Simulation summary

Calculations on HgZnS2 (P3m1, no. 156) with PW91 yield a mean electron mass of 0.07 electron masses.
In the lab, MgTiO3 (geikielite, R-3) at ambient pressure shows a band gap of 3.7 eV. Calculations on magnesium metatitanate (P4mm, no. 99) (under 5 GPa pressure) with HSEsol yield a calculated band gap of 4.39 eV.
With PET-OMAD-S (machine-learned potential), we obtain for HfIn3N4 (Pm-3m) (on the lattice of HfTi3N4) a bulk modulus of 505 GPa.
When unstrained LiGaO2 (Pna21) is measured, the band gap is 5.6 eV (powder, optical band gap). With PW91, we obtain for LiGaO2 (P4/mmm) (+0.8% uniaxial strain along [001]) a calculated smallest direct gap of 1.525 eV.
With PET-MAD-S 1.6 (machine-learned potential), we obtain for Hf4TiN5 (I4/mmm, no. 139) a volume of 11.3 Å³ per atom.
Calculations on Hg4Se3S (P-43m, no. 215) (-1.2% (001) biaxial strain) with PBEsol yield an energy relative to the unstrained cell of 0.989 meV/atom and a mean in-plane stress, positive in tension of -0.472 GPa.
With PBE, we obtain for BaCaTi2O6 (R3m) a hole mass (harmonic mean over directions) of 1.346 m_e.
With PBEsol, we obtain for KInOSe (Pmm2, no. 25) a density of states within about 0.2 eV of the Fermi level of 0.145 states/eV per atom.
Calculations on Ag3Cu3Sn2 (Pm, no. 6) with PBEsol yield an energy of formation of 0.05 eV per atom.
Calculations on BaAu2 (P6/mmm, no. 191) with TPSS (remark: doubtful) yield a density of states within about 0.2 eV of the Fermi level of 0.288 states/eV per atom and a mean Fermi velocity of 7.348 10⁵ m/s.
Experimentally, YSe (Fm-3m) at ambient pressure has a band gap of 0 eV (a metal, no gap). Calculations on rock-salt yttrium monoselenide (under 3 GPa pressure) with LDA (VWN) yield a calculated band gap of 0.00 eV.
Experiment gives unstrained CdSnO3 (Pnma) a band gap of 3.0 eV (powder). Calculations on cadmium metastannate (C2/m, no. 12) (-3% (001) biaxial strain) with PBEsol yield a calculated band gap of 0.52 eV.
With MACE-MPA-0+D3(BJ) (machine-learned potential), we obtain for In2Ga2AsBi3 (R3m) a bulk modulus of 49 GPa.
Calculations on SrAs2V2O8 (R-3, no. 148) with PBE+U yield a net moment of 0.00 μB per atom.
As measured, CaCO3 (R-3c) has a volume of 12.27 Å³/atom (diffraction). With r²SCAN, we obtain for calcite (calcium carbonate) a volume of 12.3 Å³ per atom.
Calculations on NbSn2S6 (P-3m1, no. 164) (lattice parameters set to VSn2S6 values) with PBEsol yield a calculated band gap of 0.00 eV.
Calculations on Co2PdPtCu4 (P4mm, no. 99) (under 10 GPa pressure) with EAM (force field) yield a volume of 11.6 Å³ per atom.
Calculations on SnSi4C5 (R3m, no. 160) (ε_[11-20] = +3%, uniaxial) with LDA yield a volume of 11.3 Å³ per atom.
Calculations on TaMo3S6Se2 (Pm, no. 6) with PBE+D3(BJ) (remark: doubtful) yield a density of states within about 0.4 eV of the Fermi level of 0.256 states/eV per atom.
Experimentally, unstrained NbCo2 (Fd-3m) has a volume of 12.95 Å³/atom (diffraction). With PBE, we obtain for C15 NbCo2 (Fd-3m) (+1% biaxial strain in the (001) plane) a volume of 12.8 Å³ per atom.
With PBE, we obtain for TmFeSb3 (Pbcm, no. 57) an energy of formation of -0.40 eV per atom.
Calculations on InScO3 (R3c, no. 161) with LDA (VWN) yield a calculated band gap of 2.59 eV.
In the lab, unstrained Tl (P63/mmc) shows a volume of 28.57 Å³/atom (297 K, diffraction). With PET-OMAD-S (machine-learned potential), we obtain for hexagonal close-packed thallium metal (-1% (0001) biaxial strain) a volume of 28.3 Å³ per atom.
With PBE, we obtain for FePd2PtNi4 (P4mm, no. 99) (ε_[001] = +0.75%, uniaxial) a net moment of 0.83 μB per atom.
Calculations on HfPtSi (Pnma, no. 62) with PBEsol yield an energy of formation of -1.18 eV per atom.
When WSe2 (1H monolayer, P63/mmc) is measured, the hole mass is 0.42 m_e (monolayer, doped, scanning SET compressibility). Calculations on 2H-tungsten diselenide (P63/mmc, no. 194) (-3% biaxial strain parallel to (0001), zero out-of-plane strain) with LDA (remark: doubtful) yield a hole mass (harmonic mean over directions) of 0.467 m_e.
With PBE+D3(BJ), we obtain for α-Sn (Fd-3m) (+1.6% uniaxial strain along [001]) a density of states within about 0.2 eV of the Fermi level of 0.068 states/eV per atom, an energy relative to the unstrained cell of 1.112 meV/atom and a uniaxial stress, positive in tension of 0.617 GPa.
Calculations on Sc4Al3N7 (Immm, no. 71) (+2.4% (001) biaxial strain) with PBEsol yield a mean electron mass of 0.41 electron masses.
In the lab, SrSnO3 (perovskite, Pnma) shows a density of 6.434 g/cm³ (from unit-cell volume). With PBE, we obtain for tetragonal strontium stannate (I4/mcm, no. 140) a density of 6.136 g/cm³, a mean distance to the nearest neighbour of 2.189 Å, a lattice constant a of 5.742 Å, a lattice constant c of 8.348 Å and a mean distance from the Sn site to its 6 nearest neighbours of 2.083 Å.
With PBEsol, we obtain for Au3SnSb (P2/m, no. 10) a density of 12.20 g/cm³, a mean distance to the nearest neighbour of 2.774 Å, a lattice constant a of 5.729 Å, a lattice constant b of 4.642 Å, a lattice constant c of 8.581 Å and a β of the conventional cell of 97.40 °.
With PET-OMAD-S (machine-learned potential), we obtain for Hg2STe (R3m, no. 160) a shear modulus (Hill average) of 11.85 GPa, a Young's modulus (Hill average) of 32.74 GPa, an elastic constant C11 of 65.92 GPa, an elastic constant C12 of 34.80 GPa, an elastic constant C13 of 33.75 GPa and an elastic constant C33 of 81.13 GPa.
Calculations on ScGaN2 (P4/mmm, no. 123) (under 12 GPa pressure) with WC yield a calculated band gap of 0.00 eV.